With r2SCAN meta-GGA, we obtain for the lutetium yttrium oxide Lu₃Y₁₃O₂₄ (C2, No. 5) an upper-bound estimate of the polarization reversal barrier Eb of 163 meV per atom, a polar well depth ΔE per atom (upper bound) of 163 meV per atom, an upper limit of the intrinsic coercive field of 64.5 MV/cm and an E_nonpolar − E_polar of 163 meV per atom.
With r2SCAN meta-GGA, we obtain for intermetallic Ta₅Ga₃ (I4/mcm, No. 140) an average linear thermal expansion coefficient at room temperature of 7.4 ppm/K, a mean αL (300–1000 K) of 7.7 ppm/K, an αL (full QHA, 300 K) of 7.7 ppm/K, an electronic thermal expansion coefficient αel of 0.1 ppm/K, an average Gruneisen parameter at room temperature of 1.78 and a (∂P/∂T)_V at room temperature of 4.3 MPa/K.
Calculations on Rb₃Mn₂Br₂Cl₅ (I4/mmm, No. 139) (for T = 300 K) with r²SCAN+U+rVV10 yield an a-axis lattice thermal conductivity of 1.1 W/(m K), a b-axis lattice thermal conductivity of 1.1 W/(m K) and a lattice thermal conductivity along the c axis of 0.55 W/(m K).
With r²SCAN+U, we obtain for brownmillerite-type Ca₂FeGaO₅ an rms atomic displacement of calcium per Cartesian direction at 0 K of 0.049 Å, an rms atomic displacement of iron per Cartesian direction at 0 K of 0.040 Å, an rms atomic displacement of gallium per Cartesian direction at 0 K of 0.037 Å and an rms atomic displacement of oxygen per Cartesian direction at 0 K of 0.058 Å.
Calculations on the barium yttrium copper selenide BaYCuSe₃ (Cmcm, No. 63) with r²SCAN+SOC (remark: The undoped crystal's own electrons and holes change the coefficient by 10 μV/K or more up to 10¹⁸ per cm³ at 900 K, and the second set's often at heavier doping and lower temperature too. Those values hang on the gap, and on giving electrons and holes the same relaxation time. r2SCAN usually makes a gap too narrow. HSE06 gives these bands a gap of 1.68 eV) yield an undoped electrical conductivity over relaxation time at 600 K of 4.4e-05 ×10¹⁸ per Ω m s and an undoped electrical conductivity over relaxation time at 900 K of 0.0038 ×10¹⁸ per Ω m s.
Calculations on the yttrium bismuth oxide Y₃BiO₇ (Cmcm, No. 63) with r2SCAN meta-GGA yield a frequency of the strongest IR mode of 252 cm-1, an intensity of the strongest IR band of 1733 km/mol, a combined IR intensity of all vibrational modes of 9127 km/mol and a highest polar LO phonon frequency of 693 cm-1.
Calculations on intermetallic HfRh₃ (Pm3̄m, No. 221) with r2SCAN meta-GGA yield an rms atomic displacement of hafnium per Cartesian direction at 298 K of 0.062 Å and an rms atomic displacement of rhodium per Cartesian direction at 298 K of 0.060 Å.
Calculations on mobile holes (h⁺) in thallium silver iodide TlAgI₂ (I4/mcm, No. 140) with HSE06+SOC yield a (S²σ/τ)_max at room temperature subject to abs(S) ≥ 100 μV/K of 2.9 ×10¹⁰ W/(m K² s).
Calculations on Bi2(SeO3)3 (P21/c) with r2SCAN meta-GGA yield an avg. on-site spring constant k of Bi of 157 N/m, an avg. on-site spring constant k of Se of 533 N/m and an avg. on-site spring constant k of O of 206 N/m.
With r²SCAN+U and HSE06, we obtain for the cesium chromium vanadium oxide CsCrV₂O₇ (P2/c, No. 13) a highest polar LO phonon frequency of 1037 cm-1.
Calculations on Ca2PI (R-3m) (at 600 K) with r²SCAN+rVV10 yield a median mean free path of heat-carrying phonons of 4.3 nm, a median speed of heat-carrying phonons of 2.3 km/s and a median phonon scattering time for heat-carrying modes of 2.6 ps.
Calculations on L12 FeNi₃ with r2SCAN meta-GGA yield a phonon free energy Fph(50 K) of 39 meV per atom, a phonon free energy Fph(100 K) of 38 meV per atom, a phonon free energy Fph(200 K) of 25 meV per atom, a phonon free energy Fph(298 K) of 3 meV per atom, a phonon free energy Fph(600 K) of -109 meV per atom and a phonon free energy Fph(1000 K) of -315 meV per atom.
With r2SCAN meta-GGA, we obtain for the barium ruthenium hydride Ba₂RuH₆ (Fm3̄m, No. 225) an electron polaron coupling constant α of 3.80, a polaron binding energy E_pol (electron) of 137 meV, a hole Fröhlich coupling constant of 7.33 and a mean energy of the longitudinal polar phonons of 34 meV.
With r²SCAN+rVV10, we obtain for C₆H₆CuN₅ (Pmmn, No. 59) an avg. on-site spring constant k of Cu of 95 N/m, an avg. on-site spring constant k of C of 879 N/m, an avg. on-site spring constant k of N of 646 N/m and an avg. on-site spring constant k of H of 221 N/m.
Calculations on the cesium vanadium fluoride CsVF₄ (P2/c, No. 13) with r²SCAN+U and HSE06 yield a high-frequency dielectric constant of 2.37, a lattice contribution to the static dielectric constant of 4.64, a real part of the refractive index of 1.54, a birefringence magnitude of 0.025, a normal-incidence reflectivity from ε∞ of 0.045 and an electronic polarizability αe of 7.42 Å³ per formula unit.
With r2SCAN meta-GGA, we obtain for ferruccite (sodium borofluoride) (Cmcm, No. 63) an atomic volume of 11.6 Å³ per atom. In experiments on it, the volume is 12.11 Å³/atom (diffraction).